DFT results

We ran r2SCAN on Ti7Si3 (P-1, #2) and found that its V/N is 15.7 Å³ per atom. We ran r2SCAN on Be3Mg2CN2 (P6_3/mmc, #194) and found that its enthalpy of formation is -0.71 eV/atom. When Ti4In3B2 (P-6m2) is calculated with r2SCAN, the net magnetization is 0.00 μB per atom. When HfPbF6 (Cmme, #67) is calculated with HSE06, the theoretical bandgap energy is 6.64 eV. We ran r2SCAN on Ag3AlGe2 (P3) and found that its V/N is 18.9 Å³ per atom. We ran r2SCAN+U on α-sodium manganese dioxide and found that its largest atom-resolved magnetic moment is 3.32 Bohr magnetons, its magnetic polarization J is 0.00 T and its energy of the lowest non-ferromagnetic order relative to the ferromagnetic state is -48 meV per magnetic atom. In the lab, NaMnO2 (C2/m) shows an ordered moment of 2.92 μB (for Mn). We ran r2SCAN+U on Rh4FeCu3O9 (P-6m2, #187) (remark: the magnetic order is undecided) and found that its largest atom-resolved magnetic moment is 3.71 Bohr magnetons and its magnetic polarization J is 0.10 T. When copper ferrite (CuFe2O4) (Imma, #74) is calculated with r2SCAN+U, the magnetic polarization J is 0.00 T and the energy of the lowest non-ferromagnetic order relative to the ferromagnetic state is -185 meV per magnetic atom. Measurements on CuFe2O4 (tetragonal spinel, I41/amd) find a saturation magnetisation of 0.17 T (298 K, slow cooled). We ran r2SCAN on Os2Na2Sb5 (Fmmm, #69) (without spin polarization) and found that its mass density is 7.44 g/cm3, its cohesive energy is 3.38 eV/atom and its DOS(E_F) is 0.604 per eV per atom. We ran r2SCAN on FeSi (Pm-3m) and found that its net magnetization is 0.00 μB per atom. Experiment gives FeSi (phase not stated) a saturation moment per atom of 0.1 μB (5 K, disordered alloy, per Fe atom, magnetisation measurements). We ran r2SCAN+rVV10 on Pt2ScInTe5 (P-3m1) and found that its V/N is 26.3 Å³ per atom. When Ta4Si3 (I4/mcm, #140) is calculated with r2SCAN, the V/N is 15.6 Å³ per atom. When Zn3Mo2N4 (P31m) is calculated with r2SCAN, the V/N is 11.8 Å³ per atom. We ran r2SCAN+rVV10 on WAg4Te4 (P1, #1) and found that its theoretical bandgap energy is 0.00 eV. When InCuBi2O6 (P1, #1) is calculated with r2SCAN+rVV10, the theoretical bandgap energy is 0.78 eV. When Mn2TeCl2 (Ibam, #72) is calculated with r2SCAN+rVV10, the net magnetization is 0.00 μB per atom. When ReGaI6 (P-1, #2) is calculated with r2SCAN+rVV10, the V/N is 40.8 Å³ per atom. When MnTi6Ge (P-6m2, #187) is calculated with r2SCAN, the largest atom-resolved magnetic moment is 3.59 Bohr magnetons, the magnetic polarization J is 0.00 T, the magnitude of the spin polarisation P at the Fermi energy is 0.00 % and the energy of the lowest non-ferromagnetic order relative to the ferromagnetic state is -140 meV per magnetic atom. When Hg3Cd2Te5 (P63mc) is calculated with r2SCAN+rVV10, the V/N is 34.7 Å³ per atom. We ran r2SCAN+rVV10 on CoSi2Bi (P2_1/m, #11) and found that its theoretical bandgap energy is 0.00 eV. When WOI2 (P-1, #2) is calculated with HSE06+D3, the theoretical bandgap energy is 0.00 eV. When Mg2SbSe3F (P-3m1, #164) is calculated with r2SCAN+rVV10, the V/N is 22.6 Å³ per atom. We ran r2SCAN+U+rVV10 on monoclinic wolframite-type copper tungstate and found that its largest atom-resolved magnetic moment is 0.74 Bohr magnetons, its magnetic polarization J is 0.00 T and its energy of the lowest non-ferromagnetic order relative to the ferromagnetic state is -9 meV per magnetic atom. In the lab, CuWO4 (P-1) shows an ordered moment of 0.67 μB (for Cu). We ran r2SCAN on Mn23B6 (Fm-3m, #225) and found that its enthalpy of formation is -0.15 eV/atom.